First-principles data

Calculations on Ti3Al (P63/mmc) (-1.2% biaxial strain in the (10-10) plane) with SevenNet-0 (machine-learned potential) yield a volume of 16.5 Å³ per atom. When unstrained Ti3Al (P63/mmc) is measured, the volume is 16.72 Å³/atom (300 K, diffraction).

Calculations on C2 Ti2 W1 (P4/mbm) with vdW-DF2 yield a volume of 11.6 Å³ per atom.

With DFT (PBEsol), we obtain for Cd2 Cu1 Ga1 S4 (I-42m) (-1.5% uniaxial strain along [001]) a volume of 21.4 Å³ per atom.

Calculations on Ba1 S4 Zr1 (C2/c) with SevenNet-l3i5 (machine-learned potential) yield a volume of 31.2 Å³ per atom.

Calculations on NaSrHfNbO6 (F-43m) with B1WC yield a volume of 12.9 Å³ per atom.

Calculations on B1 Ga1 Zr2 (R-3m) (-1% biaxial strain in the (11-20) plane) with DFT (PBEsol) yield a volume of 17.0 Å³ per atom.

Calculations on Fe8 Ge1 Si1 Y2 (Immm) with DFT (r2SCAN) yield a volume of 14.6 Å³ per atom.

With DFT (r2SCAN), we obtain for Ge3 Ni2 Si1 (Aem2) a volume of 14.3 Å³ per atom.

With DFT (r2SCAN), we obtain for B2 WMo (Pm-3m) a volume of 15.8 Å³ per atom.

Calculations on Au1 Bi1 In2 Sn1 (P3m1) with PET-OMat-S (machine-learned potential) yield a volume of 28.5 Å³ per atom.

With PET-OMAD-S (machine-learned potential), we obtain for Y5N (R-3m) (-0.75% uniaxial strain along [1-100]) a volume of 25.3 Å³ per atom.

Calculations on Au2 La1 Sn1 Zn1 (P4/nmm) with DFT (PBEsol) yield a volume of 22.1 Å³ per atom.

Calculations on Rh1 Ta1 (Pmma) with HSEsol yield a volume of 15.2 Å³ per atom.

Calculations on In2Bi2Se5 (P-3m1) with r2SCAN+rVV10 yield a volume of 27.2 Å³ per atom.

With DFT (PBEsol), we obtain for Hg1 Pb2 S3 (Immm) a volume of 23.9 Å³ per atom.

Calculations on Cd1 Cl4 K2 (C2/m) with DFT (PBEsol) yield a volume of 26.7 Å³ per atom.

Calculations on Cd1 Cl2 Mg1 (R-3m) with optB86b-vdW yield a volume of 27.5 Å³ per atom.

Calculations on tellurium (P3₁21) with DFT (PBEsol) (remark: doubtful: it relaxed to a cell whose proportions differ from the given one's by over 8%) yield a volume of 32.0 Å³ per atom. Measurements on it find a volume of 34.00 Å³/atom (diffraction).

With LDA+SOC, we obtain for Ga4 Mo1 Ta1 V1 (I-4m2) a volume of 14.5 Å³ per atom.

With DFT (PBEsol), we obtain for URe2 (Cmcm) (+3% biaxial strain in the (001) plane) a volume of 18.0 Å³ per atom. As measured, unstrained URe2 (Cmcm) has a volume of 18.12 Å³/atom (diffraction).

Calculations on Co3 Fe1 Pt1 (P2₁/m) (+1.5% biaxial strain in the (001) plane) with EAM (force field) yield a volume of 11.8 Å³ per atom.

With PET-OMAD-S+D3(BJ) (machine-learned potential), we obtain for Hg2 In1 Rb1 Te4 (I222) (remark: doubtful: it relaxed to a cell whose proportions differ from the given one's by over 8%) a volume of 33.6 Å³ per atom.

With N12, we obtain for Cu2 Ge1 Te4 Zn1 (I-42m) a volume of 26.9 Å³ per atom.

With HISS+SOC, we obtain for AuIn2 (Fm-3m) (-1.5% biaxial strain in the (110) plane) a volume of 22.8 Å³ per atom. When unstrained AuIn2 (Fm-3m) is measured, the volume is 22.91 Å³/atom (diffraction).